First-principles data

[PBEsol] cubic Co7Cu (Fm-3m, no. 225): mean atomic volume = 10.5 Å^3/atom
[MACE-MPA-0 (machine-learned potential)] MnFe4Co2Pd (I4/mmm): mean atomic volume = 12.3 Å^3/atom
[PBEsol] SrZrO3 (R3c): mean atomic volume = 13.8 Å^3/atom; vs lab value: SrZrO3 (Pnma): volume 13.79 Å³/atom (diffraction)
[PET-OMat-S (machine-learned potential)] orthorhombic AgCu2O4 (Imma, no. 74): mean atomic volume = 13.2 Å^3/atom
[PBEsol] hexagonal Pd3Pt (P63/mmc, no. 194): mean atomic volume = 14.7 Å^3/atom
[r²SCAN+D3(BJ)] monoclinic C10F8 (P21/c, no. 14), under 0.5 GPa: mean atomic volume = 11.5 Å^3/atom; vs lab value: C10F8 (P21/c) at ambient pressure: volume 11.76 Å³/atom (100 K, diffraction)
[PBEsol] SnC9Si2 (P-4m2), +1.2% uniaxial strain along [110]: mean atomic volume = 8.6 Å^3/atom
[SevenNet-0+D3(BJ) (machine-learned potential)] triclinic AlIn2Se3 (P1, no. 1): mean atomic volume = 28.1 Å^3/atom
[LDA] cubic Ba3SiO (Pm-3m, no. 221): mean atomic volume = 29.0 Å^3/atom
[rigid-ion Morse (force field)] post-perovskite magnesium metagermanate (Cmcm, no. 63), under 8 GPa: mean atomic volume = 9.0 Å^3/atom; vs lab value: MgGeO3 (C2/c) at ambient pressure: volume 10.88 Å³/atom (293 K, diffraction)
[PBEsol] hexagonal Ir2B3 (P63/mmc, no. 194): mean atomic volume = 10.0 Å^3/atom
[SOGGA11] Fe7Co2 (P-3m1): mean atomic volume = 12.2 Å^3/atom
[LDA] tetragonal SrRhHgGa2 (P4/mmm, no. 123): mean atomic volume = 22.6 Å^3/atom
[MACE-MPA-0 (machine-learned potential)] Sr6AgIn (I4/mmm), +0.75% uniaxial strain along [110]: mean atomic volume = 43.7 Å^3/atom
[r²SCAN+rVV10+SOC] tetragonal SrAg2Pb2 (P4/nmm, no. 129): mean atomic volume = 26.9 Å^3/atom
[PET-OMat-S (machine-learned potential)] CsSbN2 (Fd-3m): mean atomic volume = 23.2 Å^3/atom
[rVV10] trigonal SnW3Se5Te3 (P3m1, no. 156): mean atomic volume = 25.1 Å^3/atom
[HSE06] Hf2Ir3CuSi4 (P-4m2): mean atomic volume = 15.3 Å^3/atom
[PBEsol] rhombohedral Nb2VN3 (R32, no. 155), uniaxially strained by +2.4% along [1-100]: mean atomic volume = 10.1 Å^3/atom
[rev-vdW-DF2] tetragonal NS2 (P42nm, no. 102), under 4 GPa: mean atomic volume = 16.4 Å^3/atom
[r2SCAN] B11 TiAu (P4/nmm, no. 129), uniaxially strained by +0.8% along [001]: mean atomic volume = 16.9 Å^3/atom; vs lab value: unstrained TiAu (Pm-3m): volume 17.23 Å³/atom (diffraction)
[PET-OMat-S (machine-learned potential)] cubic HfMnPtRh (F-43m, no. 216): mean atomic volume = 16.3 Å^3/atom
[PBEsol] orthorhombic Ir2InB (Cmcm, no. 63): mean atomic volume = 13.6 Å^3/atom
[r²SCAN+rVV10] trigonal ordered Mo0.5W0.5S1.25Te0.75 (P3m1, no. 156): mean atomic volume = 20.5 Å^3/atom
[r2SCAN] tetragonal Rb2Sc2Bi2S (I4/mmm, no. 139): mean atomic volume = 33.4 Å^3/atom
[r2SCAN] tetragonal Na2BaIrO4 (I-4m2, no. 119): mean atomic volume = 15.5 Å^3/atom
[r2SCAN] Zn2GeSnAs4 (I-42m): mean atomic volume = 23.9 Å^3/atom
[SevenNet-0 (machine-learned potential)] monoclinic Ge6Se5Te (C2/m, no. 12), under 2 GPa: mean atomic volume = 23.5 Å^3/atom
[PBEsol] tetragonal Mg4Ag4Bi3Sb (I4mm, no. 107): mean atomic volume = 22.7 Å^3/atom
[PBEsol] tetragonal In2GaBSb4 (I-42m, no. 121): mean atomic volume = 28.3 Å^3/atom
[PBEsol] isoferroplatinum (FePt3), under 10 GPa (remark: not the ground state): mean atomic volume = 13.9 Å^3/atom; vs lab value: FePt3 (Pm-3m) at ambient pressure: volume 14.42 Å³/atom (diffraction)
[PET-OMat-S (machine-learned potential)] rhombohedral Sc2MnGeO6 (R3, no. 146): mean atomic volume = 11.4 Å^3/atom